## B19 TiPt [Pmma]
r2SCAN+rVV10 results
ΔE$_f$: -1.0 eV per atom

## rock-salt calcium telluride
DFT-r2SCAN results
shear modulus (isotropic average): 26.5 GPa
isotropic modulus of elasticity E: 65.1 GPa
Poisson coefficient ν in the isotropic approximation: 0.229
c$_{11}$: 90.4 GPa
c$_{12}$: 14.9 GPa
c$_{13}$: 14.9 GPa

## gamma′-Fe4N [Pm-3m]
B3LYP results
average volume per atom: 11 Å³/atom
experiment: Fe4N (P-43m): volume 10.89 Å³/atom (diffraction)

## Ba$_2$InSbSe$_5$ [Cmc2$_1$]
vdW-DF2 results
average volume per atom: 34 Å³/atom
experiment: volume 29.56 Å³/atom (153 K, diffraction)

## intermetallic VCo$_3$ [P6$_3$/mmc]
optB88-vdW results
V spin magnetic moment m$_s$: 0.00 μ_B
Co spin magnetic moment m$_s$: 0.00 μ_B

## perovskite samarium chromite
PBE0 results
average volume per atom: 11 Å³/atom
experiment: SmCrO3 (Pm-3m): volume 11.50 Å³/atom (diffraction)

## alpha-lanthanum(III) sulfide
r2SCAN+D3 results
longitudinal sound velocity: 5.02 km s⁻¹
transverse sound speed c$_T$: 2.72 km s⁻¹
Debye temperature θ$_D$: 308 K
experiment: Debye temperature 317 K (α)

## NbFeSb [F-43m]
optB86b-vdW results
calculated smallest direct gap: 1.22 eV

## BaHgS$_2$ (barium mercury sulfide) [Pmc2$_1$]
rVV10 results
ΔE$_f$: -1.2 eV per atom

## Ti3SiC2 [P63/mmc]
AM05 results
average volume per atom: 12 Å³/atom
experiment: volume 11.89 Å³/atom (diffraction)

## Mg$_3$Al$_2$Si$_3$O$_{12}$ [Ia$\bar{3}$d]
DFT-HSE06 results
unit-cell edge length a: 11.444 Å
experiment: a = 11.459 Å (garnet, 298 K, X-ray diffraction)

## Ba$_6$BiB$_3$S$_{12}$ [P2$_1$/c]
HSEsol results
ΔE$_f$: -1.6 eV per atom

## zirconium trichloride [P6$_3$/mcm]
DFT-HSE06 results
calculated smallest direct gap: 1.25 eV

## KOs2O6 [Fd-3m]
DFT-HSE06 results
calculated bandgap energy: 0.0 eV
experiment: band gap 0 eV (a metal, no gap)

## intermetallic Pd$_2$HfGa [Fm$\bar{3}$m]
r2SCAN+rVV10 results
unit-cell edge length a: 6.352 Å

## SmBiW2O9 [Pnma]
optB86b-vdW results
unit-cell edge length a: 32.564 Å
lattice constant b: 5.687 Å
c lattice constant: 3.987 Å
experiment: a = 32.38, b = 5.664, c = 3.996 Å (293 K, diffraction, on the paper's own axes)

## sodium manganese trifluoride [Pnma]
vdW-DF2 results
average volume per atom: 13 Å³/atom
experiment: volume 12.76 Å³/atom (diffraction)

## triclinic zinc molybdate
B3LYP results
calculated smallest direct gap: 5.58 eV
experiment: optical gap 3.96 eV (roughly, as the cut-off of a 2 mm thickness, at an unstated temperature, by optical transmission, on a single crystal)

## MgCu2-type CaAl$_2$
rev-vdW-DF2 results
ΔE$_f$: -0.4 eV per atom
experiment: formation enthalpy -0.346 eV/atom

## uranium tetraboride [P4/mbm]
BLYP results
ΔE$_f$: -0.5 eV per atom
experiment: formation enthalpy -245.6 kJ/mol (298 K)

## K2ReH9 [P-62m]
HSEsol results
ΔE$_f$: -0.3 eV per atom

## TiS3 [P21/m]
B3LYP results
remark: it relaxed far from the starting structure
average volume per atom: 27 Å³/atom
experiment: volume 18.12 Å³/atom (293 K, diffraction)

## catangasite [P321]
DFT-HSE06 results
shear modulus (isotropic average): 35.9 GPa
isotropic modulus of elasticity E: 97.0 GPa
Poisson coefficient ν in the isotropic approximation: 0.352
c$_{11}$: 157 GPa
c$_{12}$: 73.5 GPa
c$_{13}$: 77.1 GPa
experiment: C11 159.8 GPa (4.2 K, ultrasonic pulse-echo), C12 75.2 GPa (impedance and pulse-echo), C13 77.6 GPa (296 K, at constant electric field)

## tetragonal CsPb$_2$Br$_5$
r2SCAN+rVV10 results
shear modulus (isotropic average): 11.3 GPa
isotropic modulus of elasticity E: 28.2 GPa
Poisson coefficient ν in the isotropic approximation: 0.252
c$_{11}$: 39.3 GPa
c$_{12}$: 22.9 GPa
c$_{13}$: 10.4 GPa

## Zr2Ga [I4/mcm]
DFT-r2SCAN results
unit-cell edge length a: 6.700 Å
c lattice constant: 5.441 Å
experiment: a = 6.708, c = 5.437 Å (diffraction)

## corundum-type Mg$_4$Ta$_2$O$_9$ [P$\bar{3}$c1]
SCAN results
remark: without LO-TO splitting
highest Γ-point phonon frequency: 829 1/cm
experiment: highest zone-centre phonon 823 cm⁻¹ (powder, 84 K, Raman scattering)

## anatase TiO2 [I41/amd]
optB88-vdW results
unit-cell edge length a: 3.800 Å
c lattice constant: 9.589 Å
experiment: a = 3.785, c = 9.514 Å (anatase)

## chromium germanium carbide MAX phase [P6$_3$/mmc]
DFT-PBEsol results
remark: in its own antiferromagnetic order
net magnetic moment μ: 0.0 μ_B/atom

## La3CuGeSe7 [P63]
r2SCANh results
average volume per atom: 26 Å³/atom
experiment: volume 25.46 Å³/atom (diffraction)

## Rb$_2$CuVS$_4$ (rubidium copper vanadium sulfide) [Fddd]
B3LYP results
ΔE$_f$: -1.2 eV per atom

## alpha-cobalt diiodide [P$\bar{3}$m1]
AM05 results
remark: it relaxed far from the starting structure
Co spin magnetic moment m$_s$: 0.85 μ_B

## Nb$_2$AlC MAX phase
revPBE results
average volume per atom: 15 Å³/atom